Simulation summary

Formula; Space group; System; Theory; Remark; Result
GdNi4Al; Cmmm; (110) surface; DFT (r2SCAN); -; r2SCAN molecular adsorption energy of H2O -0.82 eV
Rb4Sr2ZrNbO7N; Pc; -; r²SCAN+rVV10; -; formation enthalpy -2.46 eV atom⁻¹
bismuth triselenide; P21/m, #11; -; r²SCAN+rVV10; -; "average surface energy of the equilibrium crystal shape 0.34 J m-2; Wulff area fraction of the main facet family 33 %; flatness of the Wulff polyhedron 1.53; elongation of the Wulff shape 1.15; degree of sphericity of the equilibrium crystal habit 0.89; energy of formation for a particle 5 nanometres in size -0.338 eV atom⁻¹"
Cs2SnTe3; C2/m, #12; -; DFT (r2SCAN); -; magnetic moment 0.00 μ_B/atom
Li2HgSnTe4; I-4, #82; -; DD-RSH-CAM with spin-orbit coupling; -; calculated DD-RSH-CAM minimum direct gap minus fundamental gap 0.00 eV
chromic phosphate; C2/m, #12; -; DFT (r2SCAN); -; "modulus of elasticity in shear 91 GPa; elastic modulus (E) 235 GPa"
Zr2FeAl3; R-3m, #166; -; DFT (r2SCAN); -; "maximum atomic magnetic moment μ_max 2.60 Bohr magnetons; magnetic polarization J 0.19 T; Fermi-level spin polarization magnitude 23 %; energy gain of the FM state over the most stable alternative spin configuration 26 meV per magnetic atom"
Pb8Zr5Ti3O24; Pm, #6; -; hybrid DFT (HSE06); -; volume per atom 13.9 Å3/atom
ZrNi4Zn; F-43m, #216; (100) surface plane, spin-unpolarized; DFT (r2SCAN); -; work function 4.70 eV
Rb2Zn2ThSeS4; C2/m, #12; -; hybrid DFT (HSE06); -; "calculated direct band gap 2.02 eV; calculated Eg (with SOC) 2.00 eV"
Y15CdIn15SiO48; P1, #1; -; hybrid DFT (HSE06); -; formation enthalpy -2.58 eV atom⁻¹
Li2BeSiSe4; Pc, #7; -; HISS; -; "calculated HISS band gap 4.06 eV; calculated HISS minimum direct gap minus fundamental gap 0.22 eV"
LiInOF2; Pnma, #62; -; hybrid DFT (HSE06); -; calculated band gap Eg 4.61 eV
Ba2Ni2Sn3Sb; Pmma; -; DFT (r2SCAN); -; "modulus of elasticity in shear 30 GPa; elastic modulus (E) 76 GPa"
Hf4VC4N; C2/m, #12; -; a learned potential, on a structure that the potential relaxed and DFT didn't; -; "MLIP-relaxed volume (no DFT relaxation) 11.64 Å3/atom; energy of formation ΔEf from a machine-learned interatomic potential at the geometry optimized with that potential rather than DFT -1.113 eV atom⁻¹; ML-potential decomposition energy (negative if stable, structure relaxed by the potential and not by DFT) 87 meV/atom"
PaMn2; Cmcm, #63; -; DFT (r2SCAN); -; formation enthalpy -0.03 eV atom⁻¹
LaY2Si2Te; Pmmn, #59; -; DFT (r2SCAN); -; calculated band gap Eg 0.00 eV
Ga7NbO12; P-1; -; DFT (r2SCAN); -; volume per atom 10.8 Å3/atom
Mn6Ti8O25; Pm-3m; (100) surface; r²SCAN+rVV10; may be polar; surface energy σ 1.13 J m-2
ScZr2O2; P-3m1, #164; -; DFT (r2SCAN); -; "maximum atomic magnetic moment μ_max 0.03 Bohr magnetons; magnetic polarization J 0.03 T; Fermi-level spin polarization magnitude 3 %"
BaHf(PO4)2; C2/m; -; DFT (r2SCAN); -; "density 4.70 g/cm³; energy relative to competing phases -15 meV/atom; cohesive energy Ec 6.26 eV atom⁻¹"
Ir13Al12Si16; Pm-3m, #221; -; DFT (r2SCAN); -; "modulus of elasticity in shear 66 GPa; elastic modulus (E) 177 GPa"
AlSn2NbO6; R3, #146; -; r²SCANh; -; calculated band gap Eg 2.63 eV
TiZnGa2; P4/mmm, #123; (111) surface plane; DFT (r2SCAN); -; work function 4.56 eV
arsenic(III) telluride; Pnma, #62; -; r²SCAN+rVV10; -; magnetic moment 0.00 μ_B/atom
Ba4Lu2ScHO7I2; I4mm; -; an estimate of Ce³⁺'s light (PBEsol ΔSCF and a learned potential's force constants, scaled to measurement); -; est. Ce(III) 5d-to-4f transition energy in emission 2.17 eV
AlIrCl6; P2/c, #13; -; r²SCAN+rVV10; -; formation enthalpy -1.31 eV atom⁻¹
InBrCl2; C2/m; -; r²SCAN+rVV10; -; "DOS effective mass of electrons mde 0.47 m_0; m*_DOS,h 3.23 m_0; minimum interband spacing to the next-higher band over near-edge electron states 0.56 eV; minimum directional electron effective mass 0.39 m_0; m*e along the heaviest axis 0.57 m_0; abs(Ec↑ − Ec↓) 0.00 eV"
cadmium thiogallate (CdGa2S4); -; zinc dopant on a gallium site; r²SCAN+rVV10, against HSE06's band edges; -; "dopant acceptor level above the VBM 0.81 eV; ionisation energy of the defect's deepest level with respect to the closer band edge 0.81 eV"
BaAg2SiSe4; I-42m; face: (0 0 1); r²SCAN+rVV10; -; "average surface energy of the equilibrium crystal shape 0.48 J m-2; Wulff area fraction of the main facet family 41 %; flatness of the Wulff polyhedron 1; elongation of the Wulff shape 1.04; degree of sphericity of the equilibrium crystal habit 0.91; energy of formation for a particle 5 nanometres in size -0.815 eV atom⁻¹"
Nb3SeS4; P-6m2; -; r²SCAN+rVV10; the magnetic order is undecided; "maximum atomic magnetic moment μ_max 0.40 Bohr magnetons; magnetic polarization J 0.00 T; Fermi-level spin polarization magnitude 0.00 %; energy gain of the FM state over the most stable alternative spin configuration -8 meV per magnetic atom"
AcCo2Si2; P21/c; (110) surface, no spin; DFT (r2SCAN); -; surface energy σ 1.33 J m-2